* EuB6 (europium hexaboride) in Pm-3m: PBEsol lattice constant a 4.125 Å; vs experiment: a = 4.185 Å (single crystal)
* sillenite TiBi12O20: rev-vdW-DF2 lattice constant a 10.216 Å; vs experiment: a = 10.172 Å (polycrystal, 295 K, X-ray diffraction)